Calculated properties

Experimentally, AgCd2GaSe4 (phase not stated) has a band gap of 1.7 eV (293 K, approximate value). According to evGW0@PBEsol, AgCd₂GaSe₄ (space group I4̄2m) has a computed E_g of 1.27 eV.
According to PET-OMAD-S (machine-learned potential), In₃Ga₂N₄As (space group R3m) (+1.5% [0001] uniaxial strain) has an E_strain of 2.053 meV per atom and an axial stress under uniaxial loading (tensile positive) of 2.752 GPa.
According to BEEF-vdW, TiBrCl₂ (space group P1) has a mean density of states in a window of roughly ±0.4 eV centred on E_F of 0.682 states/eV per atom, a degree of spin polarisation around E_F of 97.05 % and a maximum local spin moment of 0.887 μ_B.
At the PBEsol level, LiLa₂FeO₆ (space group R3̄) (remark: not the ground state; doubtful: two programs disagree under PBEsol) shows a computed E_g of 0.60 eV.
At the rev-vdW-DF2 level, 2H-WS₂ (space group P6₃/mmc) (+3% [112̄0] uniaxial strain) shows an E_strain of 10.40 meV per atom and an axial stress under uniaxial loading (tensile positive) of 6.082 GPa.
According to PBEsol, ScBiO₃ (space group Cc) (+3% (100) biaxial strain) has an E_strain of 13.21 meV per atom and a direction-averaged in-plane stress σ_ip (positive for tension) of 4.985 GPa.
At the r2SCAN level, InGaAl₂Sb₂As₂ (space group Cm) (+3.6% [010] uniaxial strain) shows a V/N of 27.7 Å³ per atom.
At the r2SCAN level, Ba2ScO3F (space group P4/nmm) (-2.4% uniaxial strain along [001]) shows a lowest zone-centre optic mode frequency (negative when imaginary) of 43.66 cm⁻¹.
According to r2SCAN, Pd₃B (space group P6₃22) has a formation enthalpy of -0.26 eV per atom.
According to HSE06, V4SiS8 (space group F-43m) (on the lattice of V4SiSe8) has a magnetic moment of 0.31 μB per atom.
At the optB86b-vdW level, Zr₂TiAu (space group P4/mmm) shows a mean density of states in a window of roughly ±0.2 eV centred on E_F of 0.876 states/eV per atom and a ⟨v_F⟩ of 2.685 10⁵ m/s.
According to HSE06, ordered Ti₂Ga₀.₅In₀.₅ (space group P6̄m2) has a computed E_g of 0.00 eV.
At the HSE06 level, ordered Sr₀.₅Ca₀.₅Cl₂ (space group P4/mmm) (1/1 superlattice) shows a computed E_g of 6.31 eV.
At the PBEsol level, CaLa₂Zn (space group P4/mmm) shows a mean density of states in a window of roughly ±0.2 eV centred on E_F of 1.132 states/eV per atom, a Voigt–Reuss–Hill shear modulus of 16.33 GPa, a Hill Young's modulus E_H of 40.88 GPa, an elastic stiffness constant C11 of 52.23 GPa, an elastic stiffness constant C12 of 27.47 GPa and an elastic stiffness constant C13 of 20.90 GPa.
According to r2SCAN, ScIn₂GaN₄ (space group P3m1) has a lowest zone-centre optic mode frequency (negative when imaginary) of 67.12 cm⁻¹, a mean phonon thermal conductivity κ_ph at a temperature of 300 K of 50.37 W/(m K), an in-plane (⊥ c) lattice thermal conductivity at 300 K of 58.73 W/(m K), a κ_L along the c axis at 300 K of 33.65 W/(m K) and an orientation-averaged phonon thermal conductivity at 300 K for isotopically pure material of 51.07 W/(m K).
As measured, ZnV2O6 (C2) at ambient pressure has a volume of 11.07 Å³/atom (diffraction). At the OFR2 level, ZnV2O6 (space group Amm2) (at 4 GPa) shows a V/N of 14.0 Å³ per atom.
At the PBEsol level, SrGeN₂ (space group I4̄2d) shows an electron effective mass of 0.28 m₀.
According to optB88-vdW, B2 NiAl (space group Pm-3m) (+2% uniaxial strain along [110]) (remark: without LO-TO splitting) has a top zone-centre optical mode of 287 cm⁻¹.
At the HSE06 level, Mg₄ZnAl (space group I422) shows a formation enthalpy of -0.02 eV per atom.
At the r2SCAN level, SrLa2Te2F4 (space group I4/mmm) shows a m_h* (harmonic average over directions) of 0.471 m₀.
According to WC, Pd8TeS (space group P-4) (-2.4% biaxial strain in the (001) plane) has a computed E_g of 0.00 eV.
At the optB86b-vdW level, TiSnPtSe₆ (space group P312) (P = 3 GPa) shows a V/N of 22.0 Å³ per atom.
According to PET-OMat-S (machine-learned potential), ScIrGa2 (space group Cmcm) has a formation enthalpy of -0.71 eV per atom.
At the r2SCAN+D3(BJ) level, ordered CuBr₀.₅I₀.₅ (space group P4₂cm) (remark: doubtful) shows an electron effective mass of 0.45 m₀.
According to LDA, Sr₂BiSbO₆ (space group R3̄) (P = 2 GPa) has a V/N of 14.0 Å³ per atom.
At the r2SCAN level, Cu₂SnTe₃ (space group Imm2) shows a lowest zone-centre optic mode frequency (negative when imaginary) of 47.72 cm⁻¹.
At the PBEsol+SOC level, NaBeP (space group P4/nmm) shows a computed minimum direct energy gap of 1.499 eV.
At the HSE06 level, ordered Sn₀.₅Ge₁.₅O₃ (space group R3) shows a computed E_g of 3.94 eV.
According to DD-RSH-CAM, LuScIn₂N₄ (space group R3̄m) has a computed E_g of 2.88 eV.
At the r2SCAN+SOC level, KRb3Sr4BiAs3 (space group I4mm) shows a ΔE_mix vs. I4mm KRb₃Sr₄Bi₄ and I4mm KRb₃Sr₄As₄ of 9.810 meV per atom.
At the PBEsol level, LaCuGa (space group Imm2) shows a V/N of 20.4 Å³ per atom.
According to HSE06, Rb₃YCl₆ (space group R3̄) (remark: without LO-TO splitting) has a top zone-centre optical mode of 261 cm⁻¹.